First-principles data

At the r2SCAN meta-GGA level, PbPd2O3 in Cmmm (at 12 GPa) shows a cell volume per atom of 13.0 Å3/atom.

Measurements on PtSe2 (P-3m1) find a volume of 20.18 Å³/atom (diffraction). According to PBE+D3(BJ), 1T-PtSe<sub>2</sub> in P-3m1, trigonal has a cell volume per atom of 19.8 Å3/atom.

At the SevenNet-0 (machine-learned potential) level, WTaN<sub>2</sub> in P3m1, trigonal shows a cell volume per atom of 12.6 Å3/atom.

In the lab, RuZr (Pm-3m) shows a volume of 17.21 Å³/atom (diffraction). At the GGA-PBE level, B2 RuZr shows a cell volume per atom of 17.4 Å3/atom.

According to GGA-PBEsol, Ni<sub>2</sub>PtIrSi<sub>4</sub> in Pm, monoclinic has a cell volume per atom of 13.3 Å3/atom.

According to PET-OMAD-S (machine-learned potential), HfSi<sub>3</sub>CGe<sub>3</sub> in Pmm2, orthorhombic has a cell volume per atom of 19.3 Å3/atom.

According to GGA-PBE, Ti<sub>2</sub>HfPb<sub>3</sub>O<sub>9</sub> in P4mm, tetragonal has a cell volume per atom of 14.1 Å3/atom.

According to GGA-PBEsol, ordered Mg<sub>0.5</sub>Zn<sub>0.5</sub>O in P-4m2, tetragonal has a cell volume per atom of 11.8 Å3/atom.

At the PET-OMat-S (machine-learned potential) level, InAg in P-6m2, hexagonal (biaxially strained by +1.5% in the (0001) plane) shows a cell volume per atom of 22.0 Å3/atom.

At the PET-MAD-S 1.6 (machine-learned potential) level, Ga<sub>3</sub>N<sub>2</sub>As in Imm2, orthorhombic shows a cell volume per atom of 14.4 Å3/atom.

According to DFT-LDA, ordered Ga<sub>0.5</sub>Al<sub>0.5</sub>Sb in R3m, rhombohedral (biaxially strained by -1% in the (0001) plane) has a cell volume per atom of 27.7 Å3/atom.

According to GGA-PBEsol, CuAu-ordered Ga<sub>0.5</sub>Al<sub>0.5</sub>N in P-4m2, tetragonal has a cell volume per atom of 10.9 Å3/atom.

As measured, MgS (Fm-3m) has a volume of 17.61 Å³/atom (diffraction). According to GGA-PBEsol, rock salt MgS has a cell volume per atom of 17.4 Å3/atom.

According to r2SCAN meta-GGA, Ba4PbSn5O15 in P4/mmm has a cell volume per atom of 14.0 Å3/atom.

At the DFT-LDA level, AlLaSc<sub>2</sub>O<sub>6</sub> in R3, rhombohedral shows a cell volume per atom of 11.6 Å3/atom.

At the r2SCAN meta-GGA level, ordered Ge<sub>0.75</sub>Sn<sub>0.25</sub>S<sub>0.5</sub>Te<sub>0.5</sub> in P4/mmm, tetragonal (at a pressure of 0.5 GPa) shows a cell volume per atom of 24.7 Å3/atom.

At the PBE+D3(BJ) level, Sn5S7Se3 in P3m1 (P3m1 order with 20% unlike pairs) shows a cell volume per atom of 23.3 Å3/atom.

Experimentally, unstrained Si3N4 (P63/m) has a volume of 10.39 Å³/atom (150 K, diffraction). At the GGA-PBE level, willemite-II Si3N4 in I-43d (-1.5% uniaxial strain along [001]) shows a cell volume per atom of 9.7 Å3/atom.

At the PBE+D3 level, SnZnO2 in P4mm shows a cell volume per atom of 17.0 Å3/atom.

At the rev-vdW-DF2 level, Hf<sub>2</sub>NP in R-3m, rhombohedral shows a cell volume per atom of 14.5 Å3/atom.

According to EAM (force field), Fe2PtNi9 in P4/mmm has a cell volume per atom of 11.2 Å3/atom.

According to r2SCAN meta-GGA, MoSi2-type AlAu<sub>2</sub> in I4/mmm, tetragonal has a cell volume per atom of 16.4 Å3/atom.

Experimentally, HgS (F-43m) has a volume of 25.05 Å³/atom (diffraction). According to Stillinger-Weber (force field), HgS in P6<sub>3</sub>mc, hexagonal has a cell volume per atom of 25.1 Å3/atom.

According to optB86b-vdW, AgIrW<sub>2</sub> in Pmm2, orthorhombic (at a pressure of 6 GPa) has a cell volume per atom of 15.1 Å3/atom.

At the GGA-PBEsol level, TaSbO<sub>5</sub> in Amm2, orthorhombic shows a cell volume per atom of 13.7 Å3/atom.

At the GGA-PBE level, CoIrSi<sub>4</sub> in P4/mmm, tetragonal shows a cell volume per atom of 14.2 Å3/atom.

At the rev-vdW-DF2 level, PtSnSe<sub>4</sub> in P2/c, monoclinic (ε_[010] = -2.4%, uniaxial) shows a cell volume per atom of 24.1 Å3/atom.

According to GGA-PBE, RuMo in P-6m2, hexagonal (biaxially strained by +1.2% in the (0001) plane) has a cell volume per atom of 15.0 Å3/atom.

Measurements on unstrained YNi (Pnma) find a volume of 20.34 Å³/atom (diffraction). According to MACE-MPA-0 (machine-learned potential), FeB-type YNi in Pnma (+1.6% biaxial strain in the (001) plane) has a cell volume per atom of 20.6 Å3/atom.

When unstrained BN (P63/mmc) is measured, the volume is 9.04 Å³/atom (diffraction). At the rev-vdW-DF2 level, h-BN in P63/mmc (+0.5% biaxial strain in the (0001) plane) shows a cell volume per atom of 9.0 Å3/atom.

Experiment gives Pd (Fm-3m) a volume of 14.71 Å³/atom (diffraction). At the GFN1-xTB (tight binding) level, hcp Pd in P63/mmc shows a cell volume per atom of 15.9 Å3/atom.

According to GGA-PBEsol, Mo<sub>7</sub>Fe in Im-3m, cubic has a cell volume per atom of 14.8 Å3/atom.